DFT results

Q: What does DFT-r2SCAN give for ZrAgHoS4 in Imma?
A: The volume is 23.5 Å^3/atom.

Q: What does DFT-r2SCAN give for IrRhBa2O6 in C2/m?
A: The volume is 13.8 Å^3/atom.

Task: estimate the r²SCAN+rVV10 result for RbInI4 in R3c.
Answer: volume 45.5 Å^3/atom
Experiment gives it a volume of 47.20 Å³/atom (diffraction).

Task: estimate the DFT-r2SCAN result for RhSrRbO3 in C2/m.
Answer: volume 17.0 Å^3/atom

Q: What does DFT-r2SCAN give for In5Zn2La5 in C2/m?
A: The volume is 28.3 Å^3/atom.

Q: What does r²SCAN+U give for CeCaLiCl6 in P-31c?
A: The volume is 26.6 Å^3/atom.

Q: What does r²SCAN+rVV10 give for NbSe2 in R-3m?
A: The volume is 22.6 Å^3/atom.
Experimentally, NbSe2 (P-6m2) has a volume of 22.24 Å³/atom (diffraction).

Q: What does r²SCAN+rVV10 give for C10H12ClN3O in P-1?
A: The volume is 9.2 Å^3/atom.

Q: What does DFT-r2SCAN give for Ni2Sc6N in P21/c?
A: The volume is 18.0 Å^3/atom.

Q: What does DFT-r2SCAN give for MoAs4 in C2/c?
A: The volume is 19.8 Å^3/atom.

Task: estimate the r²SCAN+U result for orthorhombic neodymium cobaltite in Pnma.
Answer: volume 10.8 Å^3/atom
Measurements on NdCoO3 (Pm-3m) find a volume of 10.72 Å³/atom (diffraction).

Task: estimate the r²SCAN+rVV10 result for TaEuNa5As4 in Cc.
Answer: volume 26.0 Å^3/atom

Q: What does r²SCAN+rVV10 give for C14H9Cl2NO5 in P-1?
A: The volume is 11.0 Å^3/atom.

Task: estimate the DFT-r2SCAN result for AgZn2GaS4 in I-42m.
Answer: volume 20.5 Å^3/atom

Task: estimate the DFT-r2SCAN result for Al4Au3PdY2 in P-4m2.
Answer: volume 19.2 Å^3/atom

Q: What does DFT-r2SCAN give for Ga2Ir2Y in P4/nmm?
A: The volume is 17.9 Å^3/atom.